Simulation summary

Crystal  Symmetry  Case  Method  Remark  Result  observed
La2PdCuGe2  P-6m2  -  PBEsol  -  DOS near EF (about ±0.2 eV) 0.653 states/eV per atom; Hill-averaged shear modulus GH 36.09 GPa; Hill Young's modulus EH 95.27 GPa; elastic stiffness constant C11 157.2 GPa; elastic stiffness constant C12 84.81 GPa; elastic stiffness constant C13 61.04 GPa  -
YMgGa  P63mc  at p = 4 GPa  MS1  -  DOS near EF (about ±0.2 eV) 0.473 states/eV per atom  -
Ag5Au  Pmmm  -  LDA  -  DOS near EF (about ±0.2 eV) 0.242 states/eV per atom  -
Ca2RhPdGa  Imm2  -  r²SCAN  -  DOS near EF (about ±0.2 eV) 0.414 states/eV per atom  -
Hf3S4Te2  C2/m  -2% (100) biaxial strain  mBEEF  -  DOS near EF (about ±0.2 eV) 0.136 states/eV per atom  -
ScNbCo4  F-43m  +1% (110) biaxial strain  HSE06  -  DOS near EF (about ±0.2 eV) 0.656 states/eV per atom; E_strained − E_unstrained 2.293 meV/atom; average in-plane normal stress (+ tensile, − compressive) 2.974 GPa  -
TiTa2B4  Immm  -  rMS-RPBEl  -  DOS near EF (about ±0.2 eV) 0.177 states/eV per atom  -
TaMoRu4Rh2  P4/mmm  -  WC  -  DOS near EF (about ±0.2 eV) 0.881 states/eV per atom  -
molybdenum diphosphide (MoP2)  Cmc21  -  vdW-DF3-opt1  -  DOS near EF (about ±0.2 eV) 0.170 states/eV per atom  -
Mg2Cu3Bi  R-3m  -  vdW-DF-cx  -  DOS near EF (about ±0.2 eV) 0.325 states/eV per atom  -
W2Nb  Cmcm  -2.4% (100) biaxial strain  HSE06  -  DOS near EF (about ±0.2 eV) 0.347 states/eV per atom; E_strained − E_unstrained 32.91 meV/atom; average in-plane normal stress (+ tensile, − compressive) -14.02 GPa  -
titanium ditelluride (TiTe2)  I4/mmm  -  r2SCAN+rVV10  -  DOS near EF (about ±0.2 eV) 0.598 states/eV per atom; DOS spin polarization near EF 79.52 %; largest atomic spin magnetic moment 1.455 μB  -
Zr2TiGa  P4/mmm  on the lattice of Zr2TiSn  r²SCAN  -  DOS near EF (about ±0.2 eV) 1.011 states/eV per atom; unscreened plasma energy averaged over polarisation directions 3.620 eV; basal-plane Drude plasma energy ħω_p 3.734 eV; intraband plasma energy for polarisation parallel to the c axis 3.381 eV; orientationally averaged ρλ figure of merit 12.57 10⁻¹⁶ Ω m²; ρλ figure of merit for basal-plane transport 11.97 10⁻¹⁶ Ω m²  -
tungsten oxytribromide (WOBr3)  C2/m  -  OFR2  -  DOS near EF (about ±0.2 eV) 0.932 states/eV per atom  -
Sr2CuO4  I4/mmm  at p = 16 GPa  optB86b-vdW  -  DOS near EF (about ±0.2 eV) 0.410 states/eV per atom  -
MgNiO2  I41/amd  +2% biaxial strain in the (001) plane  LDA  not the ground state  DOS near EF (about ±0.2 eV) 0.509 states/eV per atom; DOS spin polarization near EF 19.78 %; largest atomic spin magnetic moment 0.726 μB  -
Ni2CuIn3  P-3m1  -  PBEsol  -  DOS near EF (about ±0.2 eV) 0.317 states/eV per atom; Hill-averaged shear modulus GH 38.68 GPa; Hill Young's modulus EH 105.3 GPa; elastic stiffness constant C11 196.9 GPa; elastic stiffness constant C12 100.5 GPa; elastic stiffness constant C13 81.71 GPa  -
Ba2IrCu  R3m  at p = 2 GPa  SOGGA11  -  DOS near EF (about ±0.2 eV) 0.528 states/eV per atom  -
Pb2Hg2SeTe3  R-3m  -  LDA  doubtful  DOS near EF (about ±0.2 eV) 0.291 states/eV per atom  -
Sr2IrRuFe2Ge4  C222  -  HSEsol  -  DOS near EF (about ±0.2 eV) 0.329 states/eV per atom; DOS spin polarization near EF 23.40 %; largest atomic spin magnetic moment 3.141 μB  -
Sc2TiSnN  P4/mmm  -  r²SCAN  doubtful: a missing or small moment may come from starting with too little spin, or none  DOS near EF (about ±0.2 eV) 0.836 states/eV per atom  -
GeSiC  P3m1  at p = 3 GPa  PBEsol+SOC  -  DOS near EF (about ±0.2 eV) 0.193 states/eV per atom  -
La2Al3Ge  P-6m2  -  TASK  -  DOS near EF (about ±0.2 eV) 0.364 states/eV per atom  -
Ge2Si2C  R3m  +1.2% (0001) biaxial strain  HSE06  -  DOS near EF (about ±0.2 eV) 0.080 states/eV per atom; E_strained − E_unstrained 3.117 meV/atom; average in-plane normal stress (+ tensile, − compressive) 2.345 GPa  -
β-ZrSi  Cmcm  -  r²SCAN  -  DOS near EF (about ±0.2 eV) 0.269 states/eV per atom; mean Fermi speed 5.139 10⁵ m/s; unscreened plasma energy averaged over polarisation directions 3.644 eV; orientationally averaged ρλ figure of merit 23.73 10⁻¹⁶ Ω m²  -
Ru3Rh  P63/mmc  -  HSE06  -  DOS near EF (about ±0.2 eV) 0.708 states/eV per atom  -
HfZr2MoN4  P3m1  -  LDA  -  DOS near EF (about ±0.2 eV) 0.544 states/eV per atom  -
NiCu2In  P4/mmm  -  PBEsol  -  DOS near EF (about ±0.2 eV) 0.475 states/eV per atom; mean Fermi speed 6.036 10⁵ m/s; Hill-averaged shear modulus GH 50.66 GPa; Hill Young's modulus EH 136.4 GPa; elastic stiffness constant C11 184.9 GPa; elastic stiffness constant C12 143.3 GPa  -
Ca2Si3  Immm  -  r2SCAN+D3(BJ)-ATM  -  DOS near EF (about ±0.2 eV) 0.401 states/eV per atom; unscreened plasma energy averaged over polarisation directions 5.585 eV; orientationally averaged ρλ figure of merit 13.17 10⁻¹⁶ Ω m²  -
La2AgMg  Amm2  on the lattice of Sr2AgMg  HSE06  -  DOS near EF (about ±0.2 eV) 1.331 states/eV per atom; mean Fermi speed 2.122 10⁵ m/s  -
NbVAu2  P4/mmm  -0.75% biaxial strain in the (110) plane  HSE03  -  DOS near EF (about ±0.2 eV) 0.696 states/eV per atom; mean Fermi speed 4.218 10⁵ m/s; E_strained − E_unstrained -0.323 meV/atom; average in-plane normal stress (+ tensile, − compressive) -1.017 GPa  -
D019 Fe3Ga  P63/mmc  -  optB86b-vdW  -  DOS near EF (about ±0.2 eV) 0.798 states/eV per atom; DOS spin polarization near EF 14.70 %; largest atomic spin magnetic moment 2.119 μB  Fe3Ga (Fm-3m): ordered moment = 2.5 μB (for Fe)